Simulation summary

- 3C-SiC (F-43m): GGA-PBE crystallographic density D_x 3.155 g/cm3, mean nearest-neighbour distance 1.899 angstrom, unit-cell parameter a 4.386 angstrom, shortest distance between silicon and a neighbouring atom 1.899 angstrom; vs measured: density = 3.2 g/cm³ (β, powder), a = 4.357 Å (3C)
- SZn (P6_3mc), P = 12 GPa, initial structure: wurtzite: PBE+D3(BJ) (remark: doubtful: it includes the strain energy of another functional's geometry) enthalpy difference with respect to the R3m structure 3.03 meV atom⁻¹
- COZr2 (Fd-3m): GGA-PBE DOS within ~0.4 eV of E_F 0.287 states/eV per atom, ΔE vs. R-3m order -3.406 meV atom⁻¹
- ordered Al0.5Ga0.5As (P3m1): HSE06@PBE calculated band gap E_g 1.47 eV
- CdMg2S3SeZn (Cm), (001) biaxial strain, ε = +2.4%: PBE0@PBE calculated minimum direct band gap 3.587 eV
- CoAgCu2 (Pmm2), +1.6% uniaxial strain along [001]: AM05 DOS within ~0.2 eV of E_F 0.883 states/eV per atom, average band velocity magnitude at E_F 2.936 10⁵ m/s, DOS spin polarization near E_F -62.09 %, largest on-site spin moment 1.528 Bohr magnetons, strain-induced change in total energy 1.355 meV atom⁻¹, σ (uniaxial, tension positive) 2.178 GPa
- cubic SrTiO3 (Pm-3m), +2% biaxial strain in the (001) plane: GW (G0W0@PBE) calculated minimum direct band gap 3.541 eV; vs measured: unstrained SrTiO3 (cubic perovskite, Pm-3m): smallest direct gap = 3.75 eV (Γ-Γ)
- Cl5IPb3, two-dimensional crystal: r2SCAN meta-GGA (remark: doubtful) E_vac − E_CBM 3.86 eV
- CuO8W2Zn (P2): GGA-PBE formation energy per atom -1.77 eV atom⁻¹
- CoFeMn2 (Fm-3m), cell parameters taken from FeCoPd2: GGA-PBEsol (remark: doubtful) net spin moment 1.80 μB/atom
- CuGeAs (F-43m): GGA-PBE bulk elastic modulus 82 GPa
- α-quartz O2Si (P3_221): HSE06@PBE calculated minimum direct band gap 7.838 eV; vs measured: O2Si (P42/mnm): optical gap = 8.75 eV (single crystal, 290 K, optical absorption threshold)
- SnC (I-4m2): PET-OMat-S (machine-learned potential) volume per atom 17.0 Å^3/atom
- LiBiV2O7 (P21): PBE+U volume per atom 16.5 Å^3/atom
- MgO6Si2Zn (R3): SevenNet-0+D3(BJ) (machine-learned potential) (remark: without LO-TO splitting) highest phonon wavenumber at q = 0 (without LO–TO splitting) 790 1/cm
- Cr3Fe2NaO8 (R-3m): r2SCAN meta-GGA net spin moment 0.07 μB/atom
- Hg6SSe5 (P3m1): Stillinger-Weber (force field) lowest q = 0 optical phonon frequency ν_opt (minus sign if imaginary) 22.39 1/cm
- ordered In0.25Al0.75As (P-43m), under uniaxial strain of +2.25% in the [001] direction, other dimensions fixed: RPBE calculated minimum direct band gap 1.017 eV
- HfZrN2 (P4/mmm): rSCAN DOS within ~0.2 eV of E_F 0.299 states/eV per atom, average band velocity magnitude at E_F 10.40 10⁵ m/s
- AlB5P6 (Amm2): DFT-LDA formation energy per atom 0.14 eV atom⁻¹
- In4SSeTe2 (P3m1), (0001) biaxial strain, ε = -1%: PBE+D3(BJ) volume per atom 30.7 Å^3/atom
- B11 CuTi, +1.5% [110] uniaxial strain: GGA-PBEsol (remark: doubtful) σ (uniaxial, tension positive) 2.713 GPa
- tetragonal O3PbTi, (110) biaxial strain, ε = -1%: GGA-PBEsol (remark: without LO-TO splitting) highest phonon wavenumber at q = 0 (without LO–TO splitting) 640 1/cm; vs measured: unstrained O3PbTi (tetragonal, P4mm): highest zone-centre phonon = 794 cm⁻¹ (single crystal, A1(LO3) mode, Raman)
- AlB3N4 (Imm2), at 2 GPa: r2SCAN+D3(BJ)-ATM effective mass of electrons 0.62 m₀